{"compound": "RbBiGeS4", "space_group": "P21/c", "system": "on the r2SCAN+rVV10 structure", "method": "HSE06 with spin-orbit coupling", "calculated minimum direct energy gap [eV]": 2.31}
{"compound": "Gd4GaSbS9", "space_group": "Aea2, No. 41", "experimental value": "band gap = 2.41 eV (orthorhombic)", "method": "HSE06 hybrid DFT", "calculated minimum direct energy gap [eV]": 3.19}
{"compound": "cubic hafnium(IV) nitride", "space_group": "I-43d, No. 220", "experimental value": "band gap = 1.8 eV (at an unstated temperature, by x-ray absorption and emission)", "method": "HSE06+D3", "calculated minimum direct energy gap [eV]": 1.99}
{"compound": "wurtzite GaN", "space_group": "P63mc", "system": "on the r2SCAN structure", "experimental value": "band gap = 3.5 eV (wurtzite)", "method": "r2SCAN with spin-orbit coupling", "calculated minimum direct energy gap [eV]": 2.35}
{"compound": "CASN", "space_group": "Cc, No. 9", "experimental value": "CaAlSiN3 (alloy, Cmc21): band gap = 5.0 eV", "method": "HSE06 hybrid DFT", "calculated minimum direct energy gap [eV]": 4.77}
{"compound": "AlBr3", "space_group": "P21/c", "method": "r2SCANh", "calculated minimum direct energy gap [eV]": 5.43}
{"compound": "TlHgCl3", "space_group": "Pnma, No. 62", "system": "r2SCAN+rVV10 optimized structure", "experimental value": "band gap = 2.74 eV (single crystal, 292 K, optical absorption edge)", "method": "evGW0", "calculated minimum direct energy gap [eV]": 4.57}
{"compound": "Ba2B10O17", "space_group": "P-1, No. 2", "system": "geometry: r2SCAN", "method": "G0W0@r2SCAN, plus r2SCAN's shift by spin-orbit coupling", "calculated minimum direct energy gap [eV]": 9.11}